{"formula": "Li3CuS2", "sg": "I-42d, tetragonal", "xc": "hybrid DFT (HSE06)", "volume [Å³ per atom]": 14.8}
{"formula": "Cs2Pd3RhTe6", "sg": "R-3m", "xc": "r²SCAN+rVV10", "volume [Å³ per atom]": 32.2}
{"formula": "VSn3", "sg": "P4_2/mnm, tetragonal", "xc": "DFT (PBEsol)", "volume [Å³ per atom]": 22.6}
{"formula": "MgSc8SiS10", "sg": "P-1, triclinic", "xc": "DFT-LDA", "volume [Å³ per atom]": 18.5}
{"formula": "BiInS3", "sg": "Pm", "xc": "r²SCAN+rVV10", "volume [Å³ per atom]": 25.3}
{"formula": "Y6Al2O", "sg": "Fm-3m, cubic", "xc": "DFT (r2SCAN)", "volume [Å³ per atom]": 24.3}
{"formula": "Tl2O3", "sg": "Ia-3", "xc": "DFT (r2SCAN)", "volume [Å³ per atom]": 14.9, "experiment": "volume = 14.65 Å³/atom (diffraction)"}
{"formula": "Pd4Cu5Zn", "sg": "R3m, rhombohedral", "xc": "DFT (r2SCAN)", "volume [Å³ per atom]": 13.0}
{"formula": "Mg3(SO4)2(SeO4)", "sg": "Cmcm, orthorhombic", "xc": "DFT (r2SCAN)", "volume [Å³ per atom]": 11.4}
{"formula": "YSc3Hf5Ge8Se24", "sg": "Cm, monoclinic", "xc": "r²SCAN+D4", "volume [Å³ per atom]": 25.5}
{"formula": "Cs16W7O29", "sg": "P1, triclinic", "xc": "DFT (r2SCAN)", "volume [Å³ per atom]": 25.2}
{"formula": "MnTa2(P2O7)3", "sg": "P2_1/c, monoclinic", "xc": "r²SCAN+U", "volume [Å³ per atom]": 13.6}